Computed values

When cubic Pd7Ga (space group Fm-3m) is calculated with r2SCAN, the modulus of rigidity (G) is 45 GPa and the modulus of elasticity in tension is 126 GPa.
When the monoclinic K6Si2OS6 (011) surface (space group P2_1/c) is calculated with r2SCAN, the surface energy is 0.30 J/m^2.
When tetragonal Pt5SnSi (space group P4/mmm) is calculated with r2SCAN+rVV10, the modulus of rigidity (G) is 82 GPa and the modulus of elasticity in tension is 221 GPa.
When the rhombohedral Ni2FeSbO6 (10-17) surface (space group R3) is calculated with r2SCAN+U (remark: may be polar), the surface energy is 1.50 J/m^2.
We ran HSE06 on NaGdTi2O6 (space group Pmn21) and found that its calculated energy band gap is 4.03 eV.
When the MgZn2-type ScTc2 (20-23) surface is calculated with r2SCAN, the surface energy is 2.52 J/m^2.
When monoclinic ZrSeS (space group P2_1/m) is calculated with diffusion Monte Carlo on cohesion (with LDA's fixed nodes, against r2SCAN+rVV10), the change in cohesive energy on going from DFT to diffusion QMC is -0.12 eV per atom.
When triclinic CaSi2O5 is calculated with r2SCAN, the total magnetic moment per atom is 0.00 μ_B/atom.
When monoclinic RbBaSiO3(OH) (space group P2_1) is calculated with r2SCAN, the total magnetic moment per atom is 0.00 μ_B/atom.
When tetragonal LaMo2Si2C (space group P4/mmm) is calculated with r2SCAN, the electron-phonon resistivity at 300 K is 50.5 μΩ-cm.
In the lab, Sr2PbO4 (Pbam) shows a band gap of 1.75 eV (orthorhombic Pbam, powder, 300 K, UV-Vis diffuse reflectance). When Sr2PbO4 (space group Pbam) is calculated with GW (G0W0 from r2SCAN), the calculated energy band gap is 2.97 eV.
We ran r2SCAN+DMFT at 600 K with a fixed double counting, paramagnetic on orthorhombic Mo3Mn3B4 (space group Amm2) and found that its DMFT bandgap Eg in the PM phase is 0.0 eV, its largest instantaneous local magnetic moment along one axis from DMFT is 2.33 μB and its largest PM-state long-lived site magnetic moment along one axis calculated with DMFT is 1.45 μB.
When the tetragonal Ba3SrCa2Mo2O12 (001) surface (space group P-4m2) is calculated with r2SCAN, the surface energy is 1.01 J/m^2.
We ran HSE06 on tetragonal Na4OBr2 (space group I4/mmm) and found that its calculated energy band gap is 3.46 eV.
When Cr3Te4 (space group C2/m) is calculated with r2SCAN, the ΔEf is -0.46 eV per atom.
We ran r2SCAN on monoclinic SrLaMgRuO6 (space group Pc) and found that its volumetric mass density is 6.07 g cm⁻³, its signed distance to the hull of all other phases (positive above) is -21 meV/atom and its cohesive energy is 5.77 eV per atom.
When VO2 (Pnma) is measured, the density is 4 g/cm³ (paramontroseite, orthorhombic). When VO2 (P21/c) is measured, the cohesive energy is 5.96 eV per atom (heats of formation). We ran r2SCAN on paramontroseite VO2 (space group Pnma) and found that its volumetric mass density is 4.35 g cm⁻³, its signed distance to the hull of all other phases (positive above) is 68 meV/atom, its cohesive energy is 6.02 eV per atom and its density of states at the Fermi level is 0.41 per eV per atom.
When orthorhombic Ga2GeO5 (space group Cmcm) is calculated with r2SCAN, the total magnetic moment per atom is 0.00 μ_B/atom.
We ran r2SCAN on Zr5GaSn3 (space group P63/mcm) and found that its volumetric mass density is 7.58 g cm⁻³, its signed distance to the hull of all other phases (positive above) is -62 meV/atom, its cohesive energy is 5.27 eV per atom and its density of states at the Fermi level is 0.63 per eV per atom.
When TlBi2F7 (space group P21/c) is calculated with r2SCAN, the ΔEf is -2.45 eV per atom.
When KNa2FeO3 (space group Pnma) is calculated with r2SCAN+U, the maximum local magnetic moment is 3.65 μB, the net magnetization is 0.00 T and the energetic preference for ferromagnetism over the lowest-lying alternative ordering is -164 meV per magnetic atom.
Experiment gives Sn (I41/amd) a Young's modulus of 49.9 GPa (cast). Experiment gives Sn (body-centred tetragonal, I41/amd) a shear modulus of 19 GPa. When α-Sn (space group Fd-3m) is calculated with r2SCAN, the modulus of rigidity (G) is 25 GPa and the modulus of elasticity in tension is 63 GPa.
When orthorhombic Li3AgSe2 (space group Ibam) is calculated with r2SCAN, the volumetric mass density is 4.02 g cm⁻³, the signed distance to the hull of all other phases (positive above) is 18 meV/atom and the cohesive energy is 3.20 eV per atom.
When tetragonal TbCr4Al8 (space group I4/mmm) is calculated with r2SCAN, the volumetric mass density is 4.59 g cm⁻³, the signed distance to the hull of all other phases (positive above) is -4 meV/atom and the density of states at the Fermi level is 0.28 per eV per atom.
When rhombohedral VFeCo4Ga2 (space group R-3m) is calculated with r2SCAN+DMFT at 600 K with a fixed double counting, the relative DMFT spectral weight of the magnetic ions at the poorer gap edge (taken as 0 for no gap or a gap set by a wide band) is 0.00 %.
When the rhombohedral Zr2NiAl3 (21-31) surface (space group R-3m) (no spin) is calculated with PBEsol, the surface energy is 2.10 J/m^2.
When monoclinic AgCr5S8 (space group P2_1/m) is calculated with r2SCAN (remark: the magnetic order is undecided), the total magnetic moment per atom is 0.00 μ_B/atom.
We ran r2SCAN+U on MgCd4S5 (space group I-4) and found that its calculated energy band gap is 2.00 eV.
We ran r2SCAN on Pr2Co3OsSi4 (space group P-4m2) (remark: 4f moments left out; the magnetic order is undecided) and found that its maximum local magnetic moment is 0.85 μB, its net magnetization is 0.00 T, its absolute value of the spin polarization at EF is 0.00 % and its energetic preference for ferromagnetism over the lowest-lying alternative ordering is -4 meV per magnetic atom.
We ran r2SCAN+rVV10 on the (101) surface of Cu2SiSe3 (space group Cc) (remark: may be polar) and found that its surface energy is 0.57 J/m^2.
Experiment gives CdSe (P63mc) a shear modulus of 15.29 GPa (polycrystal, 295 K, from pulse-echo speeds of sound) and a Young's modulus of 41 GPa (polycrystal, 298 K). We ran r2SCAN on CdSe (space group Fm-3m) and found that its modulus of rigidity (G) is 34 GPa and its modulus of elasticity in tension is 88 GPa.
We ran r2SCAN on monoclinic NaBiO2 (space group C2/c) and found that its volumetric mass density is 7.09 g cm⁻³, its signed distance to the hull of all other phases (positive above) is -19 meV/atom and its cohesive energy is 3.73 eV per atom.